Simulation summary

At the DFT (PBEsol) level, Sr2MnReO6 (Fm-3m) (at 8 GPa) (remark: doubtful) shows a mean atomic volume of 11.3 Å³ per atom.

According to GFN1-xTB (tight binding), Al1 Rh7 (Fm-3m, No. 225) (-2.25% biaxial strain in the (001) plane) has a mean atomic volume of 13.2 Å³ per atom.

At the r2SCAN+rVV10 level, L12 TiPd3 (Pm-3m) shows a mean atomic volume of 14.7 Å³ per atom. In the lab, it shows a volume of 13.94 Å³/atom (diffraction).

At the DFT (PBEsol) level, Ag2AlFeCl6I2 (P1) (spins ferromagnetic) shows a mean atomic volume of 30.6 Å³ per atom.

According to r2SCAN meta-GGA, Co1 Fe1 Mn10 Pd4 (C2/m, No. 12) (remark: doubtful: it relaxed to a cell whose proportions differ from the given one's by over 8%) has a mean atomic volume of 14.5 Å³ per atom.

At the DFT (PBEsol) level, zinc gallate (ZnGa2O4) (Cmcm, No. 63) shows a mean atomic volume of 9.5 Å³ per atom.

At the LDA+SOC level, YbPd2Pt (P4/mmm) (-1.6% biaxial strain in the (001) plane) shows a mean atomic volume of 15.7 Å³ per atom.

At the r2SCAN+D3(BJ) level, C17H22O5S (P1) (at 1.5 GPa) (remark: doubtful: the cell isn't fully relaxed) shows a mean atomic volume of 8.0 Å³ per atom. When C17H22O5S (P1) at ambient pressure is measured, the volume is 9.11 Å³/atom (100 K, diffraction).

At the MACE-MPA-0 (machine-learned potential) level, zinc orthostannate (Zn2SnO4) (C2/m, No. 12) shows a mean atomic volume of 13.1 Å³ per atom.

At the r2SCAN meta-GGA level, Na2AgTlF6 (R3) (at 5 GPa) shows a mean atomic volume of 13.3 Å³ per atom.

According to r2SCAN+SOC, Y2Pt3PdGa2 (P3m1) has a mean atomic volume of 18.6 Å³ per atom.

At the MACE-MPA-0 (machine-learned potential) level, NdBiSbO4Br (I4/mmm) shows a mean atomic volume of 17.8 Å³ per atom.

According to DFT-LDA, Ge1 Sc2 Te4 (Fd-3m, No. 227) has a mean atomic volume of 30.6 Å³ per atom.

At the PET-OMat-S (machine-learned potential) level, PtBr2 (Pa-3) shows a mean atomic volume of 23.2 Å³ per atom.

According to PET-MAD-S 1.6 (machine-learned potential), Ga1 In1 Ru4 Sc2 (P4/mmm, No. 123) has a mean atomic volume of 15.6 Å³ per atom.

According to DFT (PBEsol), Li7 Mn5 O12 (P2/m, No. 10) (-2% biaxial strain in the (100) plane) has a mean atomic volume of 7.8 Å³ per atom.

At the DFT (PBEsol) level, In1 Sn1 Te2 (P4/mmm, No. 123) shows a mean atomic volume of 29.9 Å³ per atom.

According to r2SCAN meta-GGA, Al5 As4 In2 Sb3 (R3m, No. 160) has a mean atomic volume of 27.1 Å³ per atom.

According to HSE06 hybrid DFT, Ag2MgSnSTe3 (Cc) has a mean atomic volume of 31.0 Å³ per atom.

According to N12, Ir3 La1 Ni2 (P6/mmm, No. 191) has a mean atomic volume of 16.0 Å³ per atom.

According to r2SCAN+D3(BJ), Fe1 Mn1 Se2 (P-4m2, No. 115) (+1.5% uniaxial strain along [001]) has a mean atomic volume of 18.7 Å³ per atom.

At the PET-OMat-S (machine-learned potential) level, A15 tungsten shows a mean atomic volume of 16.4 Å³ per atom. As measured, it has a volume of 16.42 Å³/atom (diffraction).

At the DFT (PBEsol) level, SrFeAlSe4 (P4/nbm) shows a mean atomic volume of 25.5 Å³ per atom.

At the DFT-LDA level, Mn (P63/mmc) (at 10 GPa, started as P63/mmc) shows a mean atomic volume of 9.8 Å³ per atom. In the lab, Mn (I-43m) at ambient pressure shows a volume of 12.20 Å³/atom (diffraction).

At the HSE06 hybrid DFT level, C2 Si1 Ti3 (P63/mmc, No. 194) shows a mean atomic volume of 11.8 Å³ per atom. Measurements on it find a volume of 11.96 Å³/atom (diffraction).

At the SevenNet-0 (machine-learned potential) level, SrNb2O6 (P-31m) shows a mean atomic volume of 14.9 Å³ per atom. In experiments on SrNb2O6 (P21/c), the volume is 13.18 Å³/atom (diffraction).

At the HSE06 hybrid DFT level, MnCo4Al2In (Pmmm) (remark: doubtful) shows a mean atomic volume of 14.0 Å³ per atom.

At the r2SCAN meta-GGA level, Ti4CdAg (Pmmn) shows a mean atomic volume of 17.6 Å³ per atom.

At the PET-MAD-S 1.6 (machine-learned potential) level, Al1 As3 Ga5 N3 (P3m1, No. 156) (-2.4% biaxial strain in the (0001) plane) shows a mean atomic volume of 15.9 Å³ per atom.

At the PET-OMAD-S (machine-learned potential) level, Al1 Ga1 In2 Se4 (P1, No. 1) (+1.6% biaxial strain in the (010) plane) shows a mean atomic volume of 26.3 Å³ per atom.

According to DFT (PBEsol), VFe2Al (P4/mmm) has a mean atomic volume of 11.3 Å³ per atom.

According to r2SCAN meta-GGA, Al6 Ni1 Pt5 (Cmmm, No. 65) has a mean atomic volume of 14.0 Å³ per atom.